PET-OMAD-S (machine-learned potential) predicts that InGaSe2 (I222, no. 23) has an atomic volume of 24 Å^3/atom.
DFT (PBEsol) predicts that CdZn3S2Se2 (R3m) (-1.2% biaxial strain in the (11-20) plane) (remark: doubtful) has a ⟨ε_∞⟩ of 6.847 and a zero-frequency electronic refractive index (directional average) of 2.617.
optB88-vdW predicts that Cu6SbAsSe8 (Amm2, no. 38) (+1.5% biaxial strain in the (001) plane, other dimensions held) has a DOS within ~0.4 eV of E_F of 0.530 states/eV per atom, an E(ε) − E(0) of 4.172 meV/atom and a mean in-plane stress σ_∥ (positive = tensile) of 1.724 GPa.
LDA (VWN) gives a sheet of NaGaSSe a DOS within ~0.2 eV of E_F of 1.302 states/eV per atom.
DFT (PBEsol) predicts that Ge3Si3N8 (P-6, no. 174) (+2% biaxial strain in the (0001) plane, other dimensions held) has an E(ε) − E(0) of 13.77 meV/atom and a mean in-plane stress σ_∥ (positive = tensile) of 9.467 GPa.
DFT-LDA gives osbornite (TiN) (remark: without LO-TO splitting) a highest optical phonon frequency at Γ of 554 cm⁻¹.
DFT (PBEsol) predicts that LiCo2GaO4 (C2/m, no. 12) (remark: doubtful) has a DOS within ~0.2 eV of E_F of 0.088 states/eV per atom.
DFT (PBE) gives WO3 (R-3c) (on the lattice of TeO3) an average nearest-neighbour interatomic distance of 1.908 angstrom and a mean W-site bond distance (CN = 6) of 1.908 angstrom.
DFT (PBE) predicts that 2H-GaSb (+1.2% biaxial strain in the (0001) plane) has an atomic volume of 31 Å^3/atom.
WC predicts that SrLaGaO4 (I4mm) (+0.5% biaxial strain in the (110) plane) has a computed E_g^dir of 3.497 eV.
DFT (PBE) predicts that ε-Cu3Sn (Pmmn, no. 59) has a formation energy per atom of 0.0 eV atom⁻¹. As measured, it has a formation enthalpy of -32.8 kJ/mol (orthorhombic Cu3Ti type).
DFT (PBE) gives PtCu5 (C2/m, no. 12) a ρ of 11.19 g cm⁻³, an average nearest-neighbour interatomic distance of 2.599 angstrom, a lattice parameter a of 4.529 angstrom, a unit-cell edge length b of 7.875 angstrom, a lattice constant c of 4.510 angstrom and a conventional unit cell angle β of 108.9 °.
DFT (PBE) predicts that AgNbWO6 (R3, no. 146) has a ρ of 6.611 g cm⁻³, an average nearest-neighbour interatomic distance of 1.929 angstrom, a lattice parameter a of 5.521 angstrom, a lattice constant c of 13.72 angstrom and a mean Ag-site bond distance (CN = 6) of 2.577 angstrom.
GFN1-xTB (tight binding) predicts that In2Ga3AlN6 (P3m1, no. 156) has an elastic tensor component C44 of 31.50 GPa, a Poisson's ratio (Voigt–Reuss–Hill average) of 0.309, a Vickers hardness (empirical model) of 6.028 GPa, a polycrystalline longitudinal sound velocity of 5.187 km/s, a polycrystalline transverse sound velocity of 2.728 km/s and an elastic Debye temperature θ_D of 375.2 K.
r2SCAN+rVV10 predicts that B2 CoFe (Pm-3m, no. 221) (+2% biaxial strain in the (001) plane, other dimensions held) has a magnetic moment of 2.4 μ_B/atom. In the lab, unstrained Fe0.5Co0.5 (Pm-3m) shows a saturation moment per atom of 2.42 μB (magnetization).
DFT (PBEsol) predicts that MnSiN2 (Pna2_1, no. 33) (spins alternating (001) planes) has an atomic volume of 10 Å^3/atom. In the lab, MnSiN2 (Pna21) shows a volume of 10.83 Å³/atom (diffraction).
SevenNet-0 (machine-learned potential) predicts that NaVO2 (C2/m, no. 12) (+1% biaxial strain in the (001) plane) has an E(ε) − E(0) of 1.594 meV/atom and a mean in-plane stress σ_∥ (positive = tensile) of 2.275 GPa.
WC gives Cd3SeTe2 (P-3m1) (remark: doubtful) a DOS within ~0.2 eV of E_F of 0.346 states/eV per atom.
SevenNet-l3i5+D3(BJ) (machine-learned potential) gives cubic BaTiO3 (Pm-3m) an atomic volume of 13 Å^3/atom. In experiments on it, the volume is 12.87 Å³/atom (diffraction).
DFT (PBE) gives a sheet of WPtTe4 a DOS within ~0.2 eV of E_F of 0.778 states/eV per atom.
PBE+D3(BJ) gives Ca2H2ClBr (P4mm, no. 99) an elastic tensor component C33 of 32.43 GPa and an elastic tensor component C44 of 30.57 GPa.
LDA+U gives TiMo2TaO8 (Pmm2) a DOS within ~0.4 eV of E_F of 0.295 states/eV per atom.
DFT (PBEsol) predicts that IrNiGe2 (Pmn2_1, no. 31) (-1% biaxial strain in the (001) plane) has a lattice parameter a of 3.546 angstrom, a unit-cell edge length b of 5.278 angstrom, a lattice constant c of 6.110 angstrom, a ρ of 11.50 g cm⁻³, an average nearest-neighbour interatomic distance of 2.400 angstrom and a minimum distance from Ge to its nearest neighbors of 2.396 angstrom.
DFT-LDA gives Ta2NbC3 (Ima2, no. 46) a DOS within ~0.4 eV of E_F of 0.568 states/eV per atom.